Computed values

HfZrNbN3 [Imm2] by PET-OMat-S (machine-learned potential) => mean atomic volume 11.6 Å³/atom
MnFeNi6 [P4/mmm], +2% biaxial strain in the (001) plane by MEAM (force field) => mean atomic volume 11.5 Å³/atom
Mo2GaC MAX phase [P63/mmc], -0.8% uniaxial strain along [1-100] by GGA-PBEsol => mean atomic volume 13.0 Å³/atom
Mg$_3$N$_2$O$_8$ [P2$_1$/c], +2% uniaxial strain along [001] by GGA-PBE => mean atomic volume 11.1 Å³/atom
aluminum nitride [P$\bar{6}$m2] by PBE+D3(BJ) => mean atomic volume 8.8 Å³/atom; vs expt.: AlN (P63mc): volume = 10.43 Å³/atom (diffraction)
CdZnS2 [P3m1], -1% biaxial strain in the (11-20) plane by Stillinger-Weber (force field) => mean atomic volume 21.9 Å³/atom
ZnSnO3 [R32], -2.4% biaxial strain in the (0001) plane by SevenNet-l3i5 (machine-learned potential) => mean atomic volume 11.6 Å³/atom
SnSiO4 [I-4] by PBE+U => mean atomic volume 17.1 Å³/atom